DFT results

At the LDA (VWN) level, Co2N (Pnnm, No. 58) (+2.4% equibiaxial strain in (001), other strain components zero) shows a density of states within about 0.2 eV of the Fermi level of 0.928 states/eV per atom. At the MACE-MPA-0 (machine-learned potential) level, Al3As3GaSb (Amm2, No. 38) shows an elastic Debye temperature of 304.0 K. At the vdW-DF2 level, CaMg6Sb6Sr2 (P-31m, No. 162) shows a mean electron mass of 0.30 electron masses. According to r²SCAN, Fe3InAl2 (P4/mmm) (remark: doubtful; without LO-TO splitting) has a top optical phonon of 396 cm⁻¹. According to HSE, O6SbScSr2 (C2/m, No. 12) (remark: doubtful) has a hole mass (harmonic mean over directions) of 1.835 m_e. At the vdW-DF-C09 level, O7Sr2V2 (C2/m, No. 12) shows a volume of 16 Å³ per atom. In experiments on O7Sr2V2 (P41), the volume is 14.50 Å³/atom (diffraction). At the GGA-PBEsol level, MgY2Zn (P4/mmm) shows an elastic Debye temperature of 283.1 K. At the HSE level, SSeTe2Zn4 (Cm, No. 8) (-3% [010] uniaxial strain) (remark: without LO-TO splitting) shows a top optical phonon of 295 cm⁻¹. According to GGA-PBEsol, Au2IK3 (P4/mmm, No. 123) has a volume of 32 Å³ per atom. According to HSE, ordered Cd0.5Hg0.5O (P63/mmc, No. 194) has a theoretical smallest direct gap of 2.016 eV. According to LDA, AlBa2O5Sc (Imma, No. 74) (remark: doubtful) has a hole mass (harmonic mean over directions) of 0.873 m_e. At the r²SCAN level, Au2CaIn (P4/mmm, No. 123) shows a volume of 22 Å³ per atom. At the N12 level, CdS4Sc2 (P-42m, No. 111) shows a lowest optical phonon at the zone centre (negative if imaginary) of 62.24 cm⁻¹, a mean electronic relative permittivity of 5.151, a long-wavelength refractive index (mean over directions) of 2.269 and a birefringence (extraordinary less ordinary index) of -0.087. According to HSE, BrCs4IO (I4mm, No. 107) has a volume of 46 Å³ per atom. According to PET-MAD-S 1.6 (machine-learned potential), Cl2F2PdRb2 (Pmm2, No. 25) has a bulk modulus of 20 GPa. At the MACE-MPA-0 (machine-learned potential) level, AlB2GaO7Sr (R3, No. 146) (+1.5% (0001) biaxial strain) shows an energy relative to the unstrained cell of 3.586 meV/atom and a mean in-plane stress, positive in tension of 2.592 GPa. According to HSE, FePdPtTa (I-4m2, No. 119) (+2% (001) biaxial strain) has a lowest optical phonon at the zone centre (negative if imaginary) of 71.87 cm⁻¹. At the r2SCAN+SOC level, FeCo2AlC (P4/mmm) shows a density of states within about 0.2 eV of the Fermi level of 0.446 states/eV per atom, a largest spin moment on one atom of 2.186 μB and a largest orbital moment on one atom, in size of 0.055 μB. At the GGA-PBEsol level, zinc-blende GaN (F-43m) (+4.5% shear strain between [110] and [001]) shows a static permittivity of 11. As measured, unstrained GaN (zincblende, F-43m) has a static permittivity of 9.3. At the SOGGA11 level, CaCd2Cs2Te4 (C2/m, No. 12) shows a mean electron mass of 0.54 electron masses. At the LDA level, L21 AlCo2Mn shows a net moment of 1.0 μB per atom. Experiment gives it a saturation moment per atom of 1 μB. According to GGA-PBEsol, alpha-TeO2 (P41212) has a lowest optical phonon at the zone centre (negative if imaginary) of 61.96 cm⁻¹, a mean electronic relative permittivity of 6.026, a long-wavelength refractive index (mean over directions) of 2.455 and a birefringence (extraordinary less ordinary index) of 0.167. Experiment gives it an electronic permittivity of 5.38 (alpha, tetragonal paratellurite, single crystal, along c, 300 K, FT-IR reflectance), a refractive index of 2.26 (at 633 nm) and a size of the birefringence of 0.16 (paratellurite, single crystal, at 589 nm). At the GGA-PBEsol level, InGa5Sb6 (P3m1) shows an elastic constant C44 of 24.67 GPa, a Poisson's ratio (Hill average) of 0.268, a Vickers hardness (empirical estimate) of 4.082 GPa, a longitudinal speed of sound in a polycrystal of 3.908 km/s, a transverse speed of sound in a polycrystal of 2.199 km/s and an elastic Debye temperature of 235.6 K. According to GGA-PBEsol, CGa4O4 (Cmc21, No. 36) has an elastic Debye temperature of 472.2 K.